First-principles data

According to PET-OMAD-S (machine-learned potential), Al5InP3As3 (Pm) has an E_form of -0.43 eV atom⁻¹.

At the r²SCAN level, a Sc dopant on a Ba site in cotunnite-type BaH2 (1 of 8 replaced) shows a maximum site-projected spin moment of 0.043 μB.

According to WC, a slab cut parallel to the (111) plane of PdCd3 (approximately 7 Å thick, with Ag on the outermost Cd sites) has a workfunction of 4.66 eV.

According to GGA-PBEsol, PbZrO3 (P4mm) has a cell volume per atom of 14.4 Å3/atom. When PbZrO3 (Pbam) is measured, the volume is 14.25 Å³/atom (300 K, diffraction).

At the GGA-PBEsol level, an O dopant on a N site in TiN (1 of 16 replaced) shows a ΔE_sub of -1.61 eV.

According to GGA-PBEsol, Ba2LaTaO6 (R-3) has a calculated maximum gap around the Fermi energy of 3.688 eV and a calculated E_gap (HOMO-LUMO) of 3.688 eV.

At the GGA-PBE level, the (010) surface of TiPtSi (Pnma) (3.8 Å slab) shows a workfunction of 4.43 eV.

According to HSE06@PBE, the (100) surface of rutile GeO2 (P42/mnm) (11.1 Å slab) has a calculated energy gap of 3.82 eV. Experiment gives bulk GeO2 (rutile, P42/mnm) a band gap of 4.6 eV.

According to PET-OMat-S (machine-learned potential), Pb2Si4C5Ge (Cm) has a cell volume per atom of 14.4 Å3/atom.

According to SevenNet-l3i5 (machine-learned potential), a neutral Sc interstitial in ScCu2InO4 (P-3m1) (32-atom simulation cell, with respect to the elemental phases) has a formation energy E_f of -0.64 eV.

According to PET-OMAD-S+D3(BJ) (machine-learned potential), Rb2Pd3Se4 (Fddd) has a cell volume per atom of 23.9 Å3/atom.

At the GGA-PBEsol level, the (11-20) surface of hexagonal MnCoGe (P63/mmc) (8.2 Å film) (remark: doubtful: it includes the strain energy of another functional's geometry) shows a surface energy γ of 2.07 J/m².

At the LDA level, a two-dimensional structure of HfTaSe4 (P2/m) (layer count 2) shows a workfunction of 5.18 eV.

At the PET-OMat-S (machine-learned potential) level, ordered Sc0.4In0.2Al0.4N (R-3m) shows an E_form of -1.12 eV atom⁻¹.

At the HSE level, the (11-20) surface of MgGeN2 (P3m1) (4.8 Å slab) shows an electron affinity χ of 4.02 eV.

According to GGA-PBEsol, Al2In2GaAs5 (Pm) has a calculated energy gap of 0.38 eV.